At the HSE06 hybrid DFT level, CaZr(BO3)2 [R-3, No. 148] shows a volume of 11 Å³/atom.
According to r2SCAN+U, Sr2CoWO6 [C2/m, No. 12] has a largest atomic moment of 2.62 μB, a magnetisation of 0.00 T and a lead of parallel spins over the best other order of -9 meV per magnetic atom. In experiments on Sr2CoWO6 (P21/c), the ordered moment is 2.35 μB (powder, for Co, 4 K, neutron diffraction).
According to r2SCAN meta-GGA, a (01-18) slab of Y4P3 [R-3m, No. 166] has a work function of 3.3 eV.
According to an optimally tuned hybrid with spin-orbit coupling, NaLuO2 [R-3m, No. 166] has a computed band gap of 6.7 eV.
According to r2SCAN meta-GGA, a (010) slab of ZnBe2Se3 [Imm2, No. 44] has a surface energy of 0.5 J/m2.
According to Meep, on r2SCAN, Ni4SnAs3 [P-6m2, No. 187] has a wire-grid extinction ratio at 248 nm of 26.2 dB and a wire-grid transmittance at 248 nm of 50 %.
According to r2SCAN meta-GGA, TmMn2O5 [Pbam, No. 55] has a bulk modulus of 186 GPa.
According to r2SCAN with spin-orbit coupling, maslovite (BiPtTe) has a mean spin splitting at the Fermi level in r2SCAN of 61 meV.
At the r2SCAN+rVV10 level, Cu3Au-type Pt3Sn shows a formation energy of -0.4 eV/atom. As measured, it has a formation enthalpy of -200 kJ/mol (give or take 0.022, at 298 K, by direct calorimetry).
According to HSE06, of the electrons alone, at long wavelengths, double perovskite Ba2YSbO6 [Fm-3m, No. 225] has a birefringence of 0.000 and a refractive index of 1.949.
At the a photodiode's simulation (drift-diffusion, with HSE06's gap and carriers and r2SCAN's spectrum) level, MgHgTe2 [R3m] (wavelength: 355, thickness: 2000, diameter: 80, bias: 5, gap: HSE06, bands: hse06) shows a photodiode bandwidth of 8.79 GHz, a quantum efficiency at 355 nm of 100 %, a bandwidth-efficiency product of 8.79 GHz and a saturation current density of 771.4 A/cm².
At the r2SCAN+rVV10 level, InVO4 [Cmcm, No. 63] shows a formation energy of -2.3 eV/atom.
At the r2SCAN+U level, a (001) slab of CaLaCrTiO6 [Pc, No. 7] shows a surface energy of 1.4 J/m2.
According to HSE06 hybrid DFT, LaSnSbO6 [P312, No. 149] has a net magnetic moment of 0.0 μB/atom.
At the Boltzmann equation in r2SCAN+rVV10 level, ordered GaSb0.75P0.25 [P-43m, No. 215] shows a share of the lattice thermal conductivity that is tunnelling between modes at 300 K by the Boltzmann equation in r2SCAN of 0.71 %, a ratio of the best direction's lattice thermal conductivity to the worst's at 300 K by the Boltzmann equation in r2SCAN of 1.00, a lattice thermal conductivity in its worst direction at 300 K by the Boltzmann equation in r2SCAN of 22.63 W/(m K), a mean width of the phonons, as a share of their frequency, at 300 K by the Boltzmann equation in r2SCAN of 0.63 % and a mean lattice thermal conductivity in r2SCAN with dispersion forces at 300 K of 22.63 W/(m K).
At the r2SCAN meta-GGA level, BaPd2Al5 [Immm, No. 71] shows a net magnetic moment of 0.0 μB/atom.